- cubic perovskite cesium lead iodide: GGA-PBEsol mean electron mass 0.15 electron masses
- Mg2Pd5Ag3Au2 (Cm): LAK density of states within about 0.4 eV of the Fermi level 0.318 states/eV per atom
- InAl4BAs6 (Cm), on the lattice of InAl4BP6: GGA-PBEsol onset of strong absorption (10 per μm) 2.663 eV, reflectance at 589 nm 34.08 %, refractive index at 589 nm 3.794, extinction coefficient at 589 nm 0.198, refractive index at 193 nm 1.272, extinction coefficient at 193 nm 2.846
- Cu₄Pb₂SeSTe₄ (Cm, monoclinic): HSE computed band gap 0.00 eV
- Fe₄Co₄SiGe₃ (P1̄, triclinic): HSE12s computed band gap 0.00 eV
- Pb₂BiNbO₆ (C2/m, monoclinic): SevenNet-0 (machine-learned potential) bulk modulus 116 GPa
- Ba3Sc2HfO9 (P-3m1), +1% biaxial strain in the (0001) plane: r²SCAN computed band gap 0.00 eV
- Zr3Ru2Cu (P4/mmm): LDA (remark: doubtful: it includes the strain energy of another functional's geometry) energy of formation -0.44 eV per atom
- C₆H₁₄N₄O₆ (P2₁/c, monoclinic), (100) biaxial strain, ε = +3%: rVV10 (remark: doubtful) hole mass (harmonic mean over directions) 5.750 m_e
- LaLuSi₂ (Amm2, orthorhombic): HSE (remark: without LO-TO splitting) top optical phonon 335 cm⁻¹
- Ta7Ir (Pm-3): HSE volume 17.5 Å³ per atom
- NaLiTa2S4 (P-3m1): TM energy of formation -1.35 eV per atom
- C₁₄H₁₄N₄O₆ (P1̄, triclinic), -1.5% uniaxial deformation along [100]: r2SCAN+D3(BJ) lattice constant b 7.443 Å, lattice constant c 12.37 Å, density 1.698 g/cm³, mean distance to the nearest neighbour 1.135 Å, shortest distance from O to its first shell of neighbours 1.239 Å, longest distance from O to its first shell of neighbours 1.270 Å [experiment: C14H14N4O6 (P-1): a = 3.671, b = 7.603, c = 12.478 Å (single crystal, 100 K, single-crystal X-ray diffraction, on the paper's own axes)]
- Ti₅Al₃ (Cmmm, orthorhombic): EAM (force field) shear modulus (Hill average) 22.73 GPa, Young's modulus (Hill average) 62.07 GPa, Poisson's ratio (Hill average) 0.365, longitudinal speed of sound in a polycrystal 5.326 km/s, transverse speed of sound in a polycrystal 2.454 km/s, elastic Debye temperature 316.4 K
- MoNb₂AlC₃ (R3m, rhombohedral): LDA density of states within about 0.2 eV of the Fermi level 0.333 states/eV per atom
- BaSi7P10 (P1), +1.6% biaxial strain in the (001) plane: PBE0 computed smallest direct gap 2.172 eV